Computed values

Crystal	Space group	Case	Functional	Remark	Result	experiment
GeSiN2O	Cc	-	r²SCAN+rVV10	-	computed band gap 4.1 eV	-
In2AuP3	P3m1	-	DFT-PBEsol	-	atomic volume 24 Å³/atom	-
Ruddlesden-Popper Ba2ZrO4	I4/mmm	+3% uniaxial strain along [110], other dimensions held	rigid-ion Morse (force field)	-	energy difference ΔE with respect to the unstrained lattice 9.655 meV/atom; uniaxial normal stress (compression negative) 5.840 GPa	-
wurtzite AlN	P63mc	-	DFT-PBE	-	G_VRH 121.8 GPa; VRH Young's modulus 302.0 GPa; C11 374.6 GPa; C12 126.6 GPa; C13 96.50 GPa	shear modulus = 137 GPa (ceramic, 298 K), Young's modulus = 340 GPa (98% AlN ceramic), C11 = 410 GPa (wurtzite, 300 K), C12 = 149 GPa (wurtzite, 298 K), C13 = 98.9 GPa (single crystal, 300 K)
YAl2	Fd-3m	at 1 GPa	DFT-r2SCAN	-	unit cell dimension a 7.820 angstrom; ρ 3.968 g/cm^3; mean NN distance 2.924 angstrom; d_min(Y–first shell) 3.242 angstrom; maximum first-shell bond length around yttrium 3.386 angstrom; volume strain εV -1.135 %	YAl2 (Fd-3m) at ambient pressure: a = 7.863 Å (powder XRD), density = 3.933 g/cm³ (X-ray density)
Ge4S7Se	R3m	-	PET-MAD-S 1.6 (machine-learned potential)	without LO-TO splitting	top zone-centre optical mode 357 1/cm	-
fluorite HfO2	-	-	DFT-PBE	-	electron effective mass 0.86 m₀	-
ZrTiPd2Sn2	P-4m2	4 GPa	DFT-PBEsol	-	volume strain εV -2.777 %	-
Fe2Ge3Si	Fmm2	-	PET-OMat-S (machine-learned potential)	-	G_VRH 76.95 GPa; VRH Young's modulus 192.3 GPa	-
MgCo2	P63/mmc	spins alternating (11-20) planes	DFT (LDA)	-	total magnetic moment per atom 0.2 μB/atom	-
Ir2PtPdSi4	Pm	under biaxial strain of -3.6% in the (001) plane	DFT-PBEsol	-	unit cell dimension a 5.227 angstrom; lattice constant b 3.397 angstrom; c 6.235 angstrom; ρ 11.97 g/cm^3; mean NN distance 2.385 angstrom; d_min(Pt–first shell) 2.380 angstrom	-
KAlHf2O6	P4/mmm	-	DFT-PBE	doubtful: it includes the strain energy of another functional's geometry	E_f -2.3 eV atom⁻¹	-
Co3Pd2	I4/mmm	in the ferromagnetic phase	DFT-PBEsol	-	unit cell dimension a 2.612 angstrom; c 17.89 angstrom; ρ 10.60 g/cm^3; mean NN distance 2.516 angstrom	-
LaAs2	Cmce	-	PBE+D3(BJ)	-	E_f -1.0 eV atom⁻¹	-
Sn2SeTe	R-3m	-	DFT-PBE	-	unit cell dimension a 4.411 angstrom; c 21.56 angstrom; ρ 6.088 g/cm^3; mean NN distance 3.084 angstrom	-
Al4As2NSb	Pm	-	DFT-PBE	-	average distance from the Al site to the atoms in its nearest-neighbour shell 2.252 angstrom	-
NdFe6Ga6	Immm	-	DFT-PBE	-	unit cell dimension a 5.050 angstrom; lattice constant b 8.594 angstrom; c 8.711 angstrom	-
In2GaAlO6	P-6m2	-	DFT (LDA)	-	computed min. direct gap 2.118 eV	-
AlTiTaO6	P42nm	-	LAK	doubtful: it includes the strain energy of another functional's geometry	E_f -3.3 eV atom⁻¹	-
NaS	F-43m	-	DFT-PBE	-	atomic volume 32 Å³/atom	NaS (R-3m): volume = 26.23 Å³/atom (diffraction)
Mo3Ge2Si4	Fmm2	-	MACE-MPA-0 (machine-learned potential)	without LO-TO splitting	top zone-centre optical mode 366 1/cm	-
Rb2Pd3Te4	Fddd	[100] axis strained uniaxially by +1%	DFT-PBE	-	computed band gap 0.5 eV	-
MgCd2S2Se	P3m1	-	DFT-HSE06	-	computed min. direct gap 2.428 eV	-
K4SnO4	P-1	-1% biaxial strain in the (001) plane	DFT-PBEsol	-	computed band gap 2.5 eV	-
Co2CuAl2	P3m1	-	MACE-MPA-0 (machine-learned potential)	-	B0 125 GPa	-
RuCoPtSi6	Imm2	under biaxial strain of +0.5% in the (100) plane	WC	-	N(E) within ~0.2 eV of EF 0.380 states/eV per atom	-
ZnAuAlO4	R3m	at 8 GPa	DFT-PBEsol	-	volume strain εV -3.960 %	-
2H-WSe2	P63/mmc	-	r²SCAN+rVV10	-	computed band gap 1.1 eV	band gap = 1.2 eV (indirect)
MgTi2O4	Fd-3m	-	DFT-PBEsol	doubtful	total magnetic moment per atom 0.0 μB/atom	-
CaTi2O5	Pmmn	10 GPa	DFT-HSE06	-	computed band gap 4.2 eV	-
NiCoB	Fmmm	-	DFT-PBE	-	total magnetic moment per atom 0.2 μB/atom	-
MnFeCo2Ni4	Pmm2	-	MACE-MPA-0 (machine-learned potential)	-	G_VRH 92.11 GPa; VRH Young's modulus 236.2 GPa	-